cesium metatitanate (Cs₂TiO₃) (Cmcm) by HSE06, of the electrons alone, at long wavelengths -> birefringence 0.101, refractive index 1.828
Mg2ZnTe3 (Cc) by Boltzmann equation in r²SCAN -> ratio of the lattice thermal conductivity in r2SCAN at 300 K in the best direction to that in the worst 1.12, lattice thermal conductivity in r2SCAN at 300 K in the worst direction 10.25 W/(m K), mean width of the phonons, as a share of their frequency, in r2SCAN at 300 K 0.9 %, mean lattice thermal conductivity at 300 K by the Boltzmann equation in r2SCAN 10.74 W/(m K)
Y₂ZrO₅ (yttrium zirconium oxide) (Pnma) by r2SCAN -> magnetic moment 0.00 μB/atom
D024 TiPd3 (P63/mmc) by r2SCAN -> volume 14.8 Å³/atom [measured: TiPd3 (Pm-3m): volume 13.94 Å³/atom (diffraction)]
B20 CoSi (P213) by r2SCAN -> share of the positive part of the expansion at 300 K that modes with a negative Grüneisen parameter cancel, by r2SCAN 0.00 %, mean linear thermal expansion at 300 K in the full quasi-harmonic approximation by r2SCAN 9.0 10⁻⁶/K [measured: linear thermal expansion coefficient 9.8 10⁻⁶/K (300 K, dilatometry)]
Ti₄ON (Fdd2), (110) surface by r2SCAN -> surface energy 2.47 J/m2
intermetallic Sc₅MgIn₂ (P4/mmm), (100) surface by r2SCAN -> surface energy 1.21 J/m2
BaCu₄As₃ (barium copper arsenide) (P4/mmm), (102) surface by r2SCAN -> surface energy 0.53 J/m2
InAsSe (Pnma) by r²SCAN+rVV10 -> volume 26.5 Å³/atom
RbClO4 (Pnma) by G0W0 from r²SCAN -> calculated least direct gap by G0W0, before the exciton 10.16 eV
Ba₄SI₃ (R3̄m) by r²SCAN, from the Fermi surface -> mean plasma frequency 3.06 eV
BaLaCuS₃ (barium lanthanum copper sulfide) (Pnma) by AMSET without the carriers' screening of phonons (r²SCAN's bands fitted to HSE06's, with spin-orbit coupling) -> mobility of electrons at 600 K by AMSET 8 cm²/(V s), peak power factor with electrons at 600 K by AMSET 3.4 μW/(cm K²), Seebeck coefficient with 10¹⁹ electrons per cm³ at 600 K by AMSET -355 μV/K, peak figure of merit with electrons at 600 K for an assumed lattice 0.17, mobility of electrons at 600 K by AMSET along the second-best axis 6 cm²/(V s), rate at which polar phonons scatter electrons in the pure crystal at 600 K 309.8 per ps
CaBe2Te3 (Cc) by HSE06 -> volume 26.5 Å³/atom
BaSn₃O₄ (barium tin oxide) (P6̄2c) by r2SCAN -> magnetic moment 0.00 μB/atom
PbCl2-type barium chlorobromide by r²SCAN+rVV10 -> density 4.54 g/cm³, energy above competing phases -21 meV/atom, cohesive energy 4.50 eV/atom [measured: BaBrCl (Pnma): density 4.5 g/cm³ (Eu-doped)]
Ca₆TiO₈ (calcium titanium oxide) (Fm3̄m) by DD-r²SCANH -> calculated band gap 6.56 eV
Ca₃Al₂Ge₂ (calcium aluminum germanide) (Immm) by r2SCAN -> product of λ and the phonons' mean square energy in r2SCAN, with any correction for spin-orbit coupling 120 meV², logarithmic mean energy of the phonons that couple in r2SCAN, with any correction for spin-orbit coupling 17.5 meV, depairing current density without defects 0.00 MA/cm²
K₄Si₂₃ (potassium silicide) (Pm3̄n) by r2SCAN -> volume 20.2 Å³/atom [measured: volume 20.24 Å³/atom (diffraction)]
Cu2CdSiSe4 (Pmn21) by r²SCAN+rVV10 with the gap of HSE06, with independent particles -> highest principal long-wave refractive index 2.74, energy of the single oscillator that stands for its dispersion 4.8 eV
Ag₂BaSiTe₄ (I222) by r²SCAN+rVV10 -> shear modulus 13 GPa, Young's modulus 34 GPa
Ba₂YPaO₆ (barium yttrium protactinium oxide) (Fm3̄m) by r2SCAN -> density 6.73 g/cm³, energy above competing phases 33 meV/atom, cohesive energy 6.75 eV/atom
CaAs₂O₆ (P3̄1m) by evGW0 from r²SCAN -> least direct gap by evGW0 7.26 eV
Sr₂ZnSi₃ (strontium zinc silicide) (Imm2) by r2SCAN -> shear modulus 42 GPa, Young's modulus 101 GPa
Cd2TeS (I-42d) by a thermal average over PBEsol's bands (fitted to HSE06's) -> electrons' conductivity mass on HSE06's bands 0.138 mₑ